Within HSEsol, orthorhombic barium digermanide is found to have a calculated band gap of 0.88 eV. When BaGe2 (Pnma) is measured, the band gap is 1.0 eV (orthorhombic).

Ga2O3 (gallium(III) oxide) (Cc) was studied in GW (G₀W₀@r²SCAN), where its calculated band gap equals 4.90 eV. Experiment gives Ga2O3 (β) a band gap of 4.6 eV (bulk sample, REELS).

Within hybrid DFT (HSE06), In3AgAs2S2 (P-4m2) is found to have a calculated band gap of 0.64 eV.

Within DFT (r2SCAN), RbHTeO3 (P-1) is found to have a calculated band gap of 3.72 eV.

Within hybrid DFT (HSE06), C6H12PN3 (R3m) is found to have a calculated band gap of 5.11 eV.

FeMgAgF6 (P-31c) was studied in hybrid DFT (HSE06), where its calculated band gap equals 3.79 eV.

Ca2Fe7O11 (C2/m) was studied in hybrid DFT (HSE06), where its calculated band gap equals 1.05 eV.

Within hybrid DFT (HSE06), 2H-molybdenum ditelluride (P63/mmc) is found to have a calculated band gap of 1.19 eV. In the lab, MoTe2 (P63/mmc) shows a band gap of 1.0 eV (2H, bulk, indirect).

Within DFT (r2SCAN), MgCu2SiTeSe3 (Cm) is found to have a calculated band gap of 1.12 eV.

pyroxene-type GaBiO3 was studied in DFT (r2SCAN), where its calculated band gap equals 2.40 eV.

Hg3Se2Cl2 (I213) was studied in GW (G₀W₀@HSE06), where its calculated band gap equals 3.52 eV. In experiments on it, the band gap is 3.2 eV (diffuse reflectance).

HgCd7Te8 (F-43m) was studied in G0W0 with spin-orbit coupling, where its calculated band gap equals 1.19 eV.

Within hybrid DFT (HSE06), weberite-type NbGd3O7 (Cmcm) is found to have a calculated band gap of 4.31 eV.

LiAlO2 (Pna21) was studied in hybrid DFT (HSE06), where its calculated band gap equals 6.89 eV.

CrCu6O8 (Fm-3m) was studied in hybrid DFT (HSE06), where its calculated band gap equals 1.52 eV.

CdCu2GeTeS3 (Cm) was studied in hybrid DFT (HSE06), where its calculated band gap equals 1.21 eV.

Pb4Ti2Sb2O13 (Imm2) was studied in hybrid DFT (HSE06), where its calculated band gap equals 2.28 eV.

Within hybrid DFT (HSE06), SnAl2O5 (Pnnm) is found to have a calculated band gap of 4.43 eV.

Within hybrid DFT (HSE06), SnCoNb half-Heusler is found to have a calculated band gap of 1.44 eV.

Li2KSb (Fm-3m) was studied in hybrid DFT (HSE06), where its calculated band gap equals 2.03 eV.

Within hybrid DFT (HSE06), HgAg2GeSe4 (P1) is found to have a calculated band gap of 1.18 eV.

Within DFT (r2SCAN), CuZr5Sb3 (P63/mcm) is found to have a calculated band gap of 0.00 eV.

LaCaLiH6 (P3) was studied in hybrid DFT (HSE06), where its calculated band gap equals 3.63 eV.

Within DFT (r2SCAN), In2MgN2 (R-3m) is found to have a calculated band gap of 0.58 eV.

Sb2Te2S (R-3m) was studied in hybrid DFT (HSE06), where its calculated band gap equals 0.47 eV.

Within G0W0 with spin-orbit coupling, ScSbTe3 (Pnma) is found to have a calculated band gap of 1.12 eV.

Fe2V4Zr3 (P-1) was studied in DFT (r2SCAN), where its calculated band gap equals 0.00 eV.

Within hybrid DFT (HSE06), CrAlFeO4 (Imma) is found to have a calculated band gap of 2.92 eV.

K2PbIn2O6 (C2/m) was studied in hybrid DFT (HSE06), where its calculated band gap equals 3.12 eV.

Within hybrid DFT (HSE06), RbLiO (Pnma) is found to have a calculated band gap of 3.79 eV.

Within hybrid DFT (HSE06), GaCuGeS4 (I-4) is found to have a calculated band gap of 2.83 eV.

Within DD-r²SCANH with spin-orbit coupling, Al3AgAs2Se2 (P-4m2) is found to have a calculated band gap of 2.37 eV.